{"formula": "CdZn2SSe2", "sg": "Cm", "case": "+3% uniaxial strain along [100]", "xc": "HSE06", "calculated band gap [eV]": 2.0}
{"formula": "F6 Ni1 Sr1", "sg": "R3̄m", "case": "-1.5% biaxial strain in the (11-20) plane", "expt.": "unstrained F6 Ni1 Sr1 (R-3m): volume 12.02 Å³/atom (diffraction)", "xc": "r2SCAN", "cell volume per atom [Å³/atom]": 12}
{"formula": "As1 Se2 Tl1", "sg": "R3m", "expt.": "As1 Se2 Tl1 (P21/c): volume 27.29 Å³/atom (293 K, diffraction)", "xc": "WC", "cell volume per atom [Å³/atom]": 25}
{"formula": "H2 Hf1 Se1", "sg": "R3m", "case": "on the lattice of HfSH2", "xc": "HSE06", "calculated direct band gap [eV]": 1.243}
{"formula": "Sn2 Te5 Zn3", "sg": "C2/m", "xc": "r2SCAN+SOC", "electronic density of states near the Fermi level (within about 0.2 eV) [states/eV per atom]": 0.237}
{"formula": "Ag1 Cu1 La2", "sg": "P4/mmm", "xc": "HSE06", "cell volume per atom [Å³/atom]": 27}
{"formula": "α-CuInSe₂", "expt.": "band gap 1.04 eV (chalcopyrite)", "xc": "r2SCAN+D3(BJ)-ATM", "remark": "doubtful: the gap is so narrow that the bands may be crossed or inverted", "calculated band gap [eV]": 0.1}
{"formula": "D022 WNi₃", "xc": "SevenNet-l3i5 (machine-learned potential)", "lowest zone-centre optic mode frequency (negative when imaginary) [cm-1]": 124.1}
{"formula": "In1 Ni9 Sb2", "sg": "P3̄m1", "xc": "MACE-MPA-0 (machine-learned potential)", "remark": "without LO-TO splitting", "highest phonon wavenumber at q = 0 (without LO–TO splitting) [cm-1]": 240}
{"formula": "N2 Sc3", "sg": "P3̄m1", "case": "+1.5% biaxial strain in the (0001) plane, other dimensions held", "xc": "PET-OMat-S (machine-learned potential)", "strain energy [meV/atom]": 6.698, "mean in-plane normal stress in the tension-positive convention [GPa]": 4.878}
{"formula": "chalcopyrite ZnSiP₂", "sg": "I4̄2d", "case": "-1% biaxial strain in the (100) plane", "expt.": "unstrained ZnSiP2 (I-42d): smallest direct gap 2.96 eV (298 K)", "xc": "PBEsol", "calculated direct band gap [eV]": 1.064}
{"formula": "Au2 K1 P2", "sg": "I4/mmm", "case": "on the lattice of KRh2P2", "xc": "r2SCAN", "average nearest-neighbour interatomic distance [Å]": 2.655, "average of the 4 shortest interatomic distances from the Au site [Å]": 2.509}